Calculations on 4H-SiC (P63mc) with PET-OMAD-S (machine-learned potential) yield a formation energy of -0.27 eV per atom. When SiC (P63mc) is measured, the formation enthalpy is -66.6 kJ/mol (4H).
Calculations on ordered Zr0.5Ti0.5O2 (C2/m) with r2SCAN meta-GGA (remark: doubtful: it includes the strain energy of another functional's geometry) yield a formation energy of -3.55 eV per atom. Experiment gives ZrTiO4 (alloy, Pbcn) a formation enthalpy of -2024 kJ/mol (298.15 K, oxide-melt solution calorimetry).